Task: estimate the PBEsol result for Al₆ZrSc₂ (space group P6/mmm, hexagonal).
Answer: electronic density of states near the Fermi level (within about 0.4 eV) 0.379 states/eV per atom

Task: estimate the r2SCAN result for MgCaTeSO₈ (space group P3m1, trigonal).
Answer: mass density 3.501 g/cm³, mean NN distance 1.735 angstrom, cell length a 5.429 angstrom, unit cell dimension c 6.541 angstrom, average distance between S and its 4 nearest neighbours 1.484 angstrom and average distance between Te and its 4 nearest neighbours 1.796 angstrom

Q: What does HSE06 give for Ga substituting for Tc in SrTcO3 (space group C2/m) (1 in 6)?
A: The cell length a is 12.73 angstrom, the unit-cell edge length b is 5.784 angstrom, the unit cell dimension c is 4.246 angstrom, the ⟨dNN⟩ (dopant site, 5-fold coordination) is 2.098 angstrom and the per-atom volume change ΔV/V0 is 1.663 %.

Q: What does r2SCAN give for V_Ga⁰ (6-fold site) in Ga₉Cu₂Ca₃ (space group C2/m, monoclinic) (28-atom supercell, elemental reference states)?
A: The energy of formation is 1.14 eV.

Task: estimate the LDA result for the (110) surface plane of SnRuVTi (space group F4̄3m, cubic) (11.1-Å-thick slab).
Answer: electronic density of states near the Fermi level (within about 0.2 eV) 0.947 states/eV per atom, spin polarization near EF 20.52 % and maximum site-projected spin moment 2.053 Bohr magnetons

Task: estimate the HSE06 result for the (101̄0) surface plane of PtPdSb₂ (space group P3̄m1, trigonal) (10.7-Å-thick slab).
Answer: computed bandgap 0.00 eV

Task: estimate the HSE06 result for the (112̄0) surface plane of GaZnMn₄C₂ (space group P6̄m2, hexagonal) (4.3-Å-thick slab) (remark: doubtful: it includes the strain energy of another functional's geometry).
Answer: surface energy γ 1.85 J m⁻²

Task: estimate the PBEsol result for Cu_Ca in cubic pyrochlore calcium pyroniobate (on 1 of 8 sublattice sites).
Answer: net spin magnetisation per cell 1 Bohr magnetons and maximum site-projected spin moment 0.539 Bohr magnetons

Task: estimate the r2SCAN result for Ga_Al (12-fold site) in Al₄Co (space group I4/mmm, tetragonal) (on 1 of 36 sublattice sites).
Answer: electronic density of states near the Fermi level (within about 0.4 eV) 0.404 states/eV per atom

Task: estimate the LDA result for the (010) surface plane of IrSiTe (space group P2₁/c, monoclinic) (6.3-Å-thick slab).
Answer: electron affinity (EA) 4.81 eV

Q: What does HSE06 give for Pb_Sc (site 3 of 3) in Al₃InSc₃N₇ (space group Cm, monoclinic) (on 1 of 9 sublattice sites)?
A: The net spin magnetisation per cell is 1 Bohr magnetons and the maximum site-projected spin moment is 0.200 Bohr magnetons.

Q: What does HSE06 give for V_Cd⁰ (site 2 of 2) in ordered Mg₀.₂₅Cd₀.₇₅Te (space group I4̄2m, tetragonal) (32-atom supercell, elemental reference states) (remark: doubtful: it includes the strain energy of another functional's geometry)?
A: The energy of formation is 3.70 eV.

Q: What does PET-OMAD-S (machine-learned potential) give for Al₂Cu₃Ag (space group P3m1, trigonal)?
A: The bulk modulus B is 122 GPa.

Q: What does PBEsol give for the (110) surface plane of Ru₂Lu₃Ge₃ (space group Cmcm, orthorhombic) (7.8-Å-thick slab)?
A: The electronic density of states near the Fermi level (within about 0.2 eV) is 0.608 states/eV per atom.

Task: estimate the HISS result for the (110) surface plane of Ir₂TaTi (space group P4/mmm, tetragonal) (6.1-Å-thick slab).
Answer: workfunction 4.60 eV

Task: estimate the PBEsol result for FrAsSe₃ (space group P2₁, monoclinic) (remark: without LO-TO splitting).
Answer: maximum zone-center phonon frequency (no LO-TO splitting) 302 1/cm

Task: estimate the r²SCAN-L result for a neutral H interstitial in Sb4O5Br2 (space group P21/c) (44-atom cell).
Answer: computed widest DOS gap near the Fermi level EF 2.335 eV and computed energy separation between the highest filled and lowest empty states 0.000 eV
Experimentally, undoped Sb4O5Br2 (P21/c) has a band gap of 3.4 eV (powder, UV-vis absorption edge).

Q: What does HSE06 give for V_Ru⁰ in AuRu₂La₅ (space group Fmmm, orthorhombic) (32 atoms per supercell)?
A: The electronic density of states near the Fermi level (within about 0.4 eV) is 0.823 states/eV per atom.

Q: What does HSE06 give for O substituting for N (next to 3 Ta and 3 V) in TaNbV2N4 (space group P-6m2) (1 in 16)?
A: The substitutional energy is -1.20 eV.

Task: estimate the CAM-B3LYP result for Ge_Bi (site 2 of 2) in Bi₂Ca₂O₇ (space group Imma, orthorhombic) (on 1 of 8 sublattice sites).
Answer: computed energy separation between the highest filled and lowest empty states 3.251 eV, net spin magnetisation per cell 1 Bohr magnetons and maximum site-projected spin moment 0.245 Bohr magnetons

Q: What does PBEsol give for a (101) film of Rh5Al (about 11 Å thick ({331} on the underlying cubic axes), with Cu for the outermost Rh)?
A: The mean NN distance is 2.551 angstrom, the height difference Δz between the highest and lowest atoms is 9.389 angstrom and the nearest-neighbor distance between a substituted site and the rest of the film is 2.540 angstrom.

Task: estimate the PBEsol result for MnFeCo6Ni6 (space group P-6).
Answer: electronic density of states near the Fermi level (within about 0.4 eV) 1.016 states/eV per atom, spin polarization near EF -18.16 %, maximum site-projected spin moment 2.778 Bohr magnetons and excess enthalpy over a mechanical mixture of P63/m FeCo₃Ni₃ and P63/m MnCo₃Ni₃ -2.524 meV per atom

Q: What does HSE06 give for CuGe2P3 (space group Cc)?
A: The computed widest DOS gap near the Fermi level EF is 0.636 eV and the computed energy separation between the highest filled and lowest empty states is 0.636 eV.
When CuGe2P3 (phase not stated) is measured, the band gap is 0.9 eV (298 K).

Task: estimate the HSE06 result for Au_Pt in ZnPt₂MgBa (space group I4̄m2, tetragonal) (on 1 of 10 sublattice sites).
Answer: substitutional energy 0.55 eV

Q: What does r2SCAN give for the (110) surface of Ti4WMn5 (space group P4/mmm) (8.3 Å film) (remark: doubtful: it includes the strain energy of another functional's geometry)?
A: The surface energy γ is 2.44 J m⁻².

Task: estimate the PET-OMat-S (machine-learned potential) result for Al₂Ag₂Ba (space group P4/nmm, tetragonal).
Answer: formation energy -0.21 eV per atom

Q: What does r²SCAN+rVV10 give for Zn₂CdSe₂Te (space group P3m1, trigonal)?
A: The harmonic average of the effective mass of holes over crystal directions is 0.247 m_e.

Q: What does r²SCAN+SOC give for V_Cu⁰ (next to 2 Ag, 8 Cu and 2 Ir) in Cu₆AgIr (space group P4/mmm, tetragonal) (32-atom supercell, elemental reference states)?
A: The energy of formation is 1.24 eV.

Task: estimate the PBEsol result for the (010) surface plane of Cs₂GeSeTe (space group P2₁/m, monoclinic) (4.4-Å-thick slab).
Answer: computed lowest direct bandgap 1.278 eV

Task: estimate the rVV10 result for V_Se⁰ (site 2 of 5) in Pt₃HfSe₅Te₃ (space group P3m1, trigonal) (36-atom supercell, elemental reference states).
Answer: energy of formation 1.71 eV

Q: What does rev-vdW-DF2 give for the (100) surface of Nb6WRh (space group I4/mmm) (9.1 Å film) (remark: doubtful: it includes the strain energy of another functional's geometry)?
A: The surface energy γ is 2.64 J m⁻².

Task: estimate the r2SCAN result for the (110) surface plane of InNiSc₂ (space group P4/mmm, tetragonal) (9.0-Å-thick slab).
Answer: mean NN distance 2.686 angstrom, film thickness measured between the outermost atomic centers 6.955 angstrom and min. internuclear distance 2.472 angstrom